Calculated properties

1. B2CdIr5MgNi (010) [No. 65], spin polarization neglected: r²SCAN+U specific surface energy 1.9 J/m2
2. AlO4Ru [No. 65]: DFT-r2SCAN ΔEf -2.0 eV/atom
3. ReTa2 (110) [No. 139]: DFT-r2SCAN specific surface energy 3.2 J/m2
4. Mo2SeTe3 [No. 11]: DFT-HSE06 calculated bandgap 1.1 eV
5. Mo5N3 [P63/mmc], (10-12) surface: DFT-r2SCAN specific surface energy 2.7 J/m2
6. HfSiZr2 (201) [No. 86]: DFT-r2SCAN WF 3.5 eV
7. I2S2Ta [No. 12], H interstitial (H(i)): r²SCAN+rVV10, against HSE06's band edges donor CTL below the CB minimum 2.18 eV, acceptor ionization energy 0.98 eV, depth of the deepest CTL from the closest band edge 0.98 eV, formation energy of H_i⁺ at the VBM 1.41 eV
8. InBrCl2 [Cccm]: DFT-HSE06 calculated minimum vertical gap between the valence and conduction bands 4.18 eV, calculated band gap in the presence of spin-orbit coupling 4.13 eV
9. cubic Na2O4W: DFT-r2SCAN V/N 13 A^3/atom [measured: volume 13.59 Å³/atom (298 K, diffraction)]
10. H5Mo2N8O2Re3 [No. 8], scheme: MBD-FI, parts: layers: HSE06+MBD-FI (on r²SCAN+rVV10's structures) interlayer binding energy (HSE06+MBD-FI) 113.1 meV/Å²
11. As2Mn3O8 [No. 212]: r²SCAN+U (remark: the magnetic order is undecided) total magnetic moment per atom 0.0 μB per atom
12. Ba2BiInS5 [No. 36]: r²SCAN+rVV10 V/N 27 A^3/atom [measured: volume 27.36 Å³/atom (293 K, diffraction)]
13. GaNi10V3 (001) [No. 12]: DFT-r2SCAN WF 4.9 eV
14. Be3Te4Zn [No. 215]: DFT-HSE06 calculated bandgap 2.7 eV
15. La2RbTe3 (10-11) [No. 194]: r²SCAN+rVV10 specific surface energy 0.6 J/m2
16. Ti3MnSb2 [P4/nmm]: DFT-r2SCAN ρ 6.38 g cm⁻³, energy above the lowest-energy combination of other phases 34 meV per atom, cohesive energy 4.18 eV/atom, density of states at the Fermi level 0.61 per eV per atom